DFT results

With HSE06, we obtain for RbNaTiTe$_3$ (#63) a computed energy gap of 1.3 eV.
With DD-r2SCANH with spin-orbit coupling, we obtain for La$_2$AlO$_3$N (#107) a computed energy gap of 2.7 eV.
With r2SCAN+rVV10, we obtain for monoclinic lithium zirconium chloride a computed energy gap of 3.9 eV.
With r2SCAN+D4, we obtain for BiTeI (bismuth telluroiodide) (#12) a computed energy gap of 1.3 eV. When BiTeI (P3m1) is measured, the optical gap is 0.46 eV (light polarised E parallel to c, possibly direct transition).
Calculations on ferroelectric lithium niobate with HSE06 yield a computed energy gap of 5.0 eV. In experiments on it, the band gap is 4.0 eV (trigonal).
With HSE06, we obtain for Cu$_2$AlBSe$_4$ (#121) a computed energy gap of 1.7 eV.
With HSE06, we obtain for HgInGaSe$_2$ (#156) a computed energy gap of 1.4 eV.
Calculations on Rb$_4$TiO$_4$ (#82) with r2SCAN yield a computed energy gap of 2.8 eV.
With HSE06, we obtain for KBiOF$_2$ (#129) a computed energy gap of 5.0 eV.
With r2SCAN+rVV10, we obtain for Ca3Zn2Ga2 (C2/m) a computed energy gap of 0.0 eV.
Calculations on NaCu2VS4 (P-42m) with HSE06 yield a computed energy gap of 2.0 eV.
With DD-r2SCANH with spin-orbit coupling, we obtain for Ba$_3$Ti$_3$O$_6$(BO$_3$)$_2$ (#157) a computed energy gap of 5.0 eV.
With HSE06, we obtain for Ba$_2$ZnTeO$_6$ (#225) a computed energy gap of 2.8 eV. When Ba2ZnTeO6 (12-layer polytype, R-3m) is measured, the band gap is 3.52 eV (powder, UV-visible absorption).
Calculations on Ba2B6O9(OH)4 (P21) with HSE06 yield a computed energy gap of 7.2 eV.
With r2SCAN, we obtain for Y4MgRh6Ge6 (Im-3m) a computed energy gap of 0.0 eV.
With HSE06, we obtain for CaCuF$_4$ (#140) a computed energy gap of 5.6 eV.